DFT results

When ordered Cs₀.₅Na₀.₅MgSb₀.₇₅As₀.₂₅ [I4mm, tetragonal] is calculated with PET-OMAD-S (machine-learned potential), the volume is 32.2 Å³/atom.
When Pb3SnS4 [C2/m] (C2/m order with 46% unlike pairs) is calculated with GGA-PBEsol, the volume is 25.2 Å³/atom.
When Sr₂ZrPt₃Sb₄ [P4̄m2, tetragonal] ((001)-plane biaxial strain: -1.2%) is calculated with TM, the volume is 23.5 Å³/atom.
When Pd5Mn [Cmmm] is calculated with r²SCAN, the volume is 14.9 Å³/atom.
When unstrained EuRh2 (Fd-3m) is measured, the volume is 17.73 Å³/atom (diffraction). We ran MACE-MPA-0 (machine-learned potential) on cubic Laves phase EuRh₂ ((001)-plane biaxial strain: -2.4%) and found that its volume is 18.3 Å³/atom.
Measurements on CsMnCl3 (R3m) find a volume of 28.11 Å³/atom (diffraction). We ran r²SCAN on cubic CsMnCl₃ and found that its volume is 26.5 Å³/atom.
We ran HISS+SOC on Ni₃CoInBi [P6̄m2, hexagonal] and found that its volume is 13.8 Å³/atom.
When unstrained C4H12Br6O4Ta2 (P-1) is measured, the volume is 14.38 Å³/atom (100 K, diffraction). When C₄H₁₂Br₆O₄Ta₂ [P1̄, triclinic] ((001)-plane biaxial strain: -4.5%) is calculated with rVV10, the volume is 13.7 Å³/atom.
We ran GGA-PBEsol on TaAlRu [Pmma, orthorhombic] and found that its volume is 15.3 Å³/atom.
When KLaSn₂O₆ [P4/mmm, tetragonal] (+2.4% strain applied along the [100] axis) is calculated with r²SCAN, the volume is 13.6 Å³/atom.
When PtPd2Al [Fmmm] is calculated with MACE-MPA-0 (machine-learned potential), the volume is 15.1 Å³/atom.
When Ti₅Al₃ [I4/mcm, tetragonal] is calculated with EAM (force field), the volume is 18.1 Å³/atom.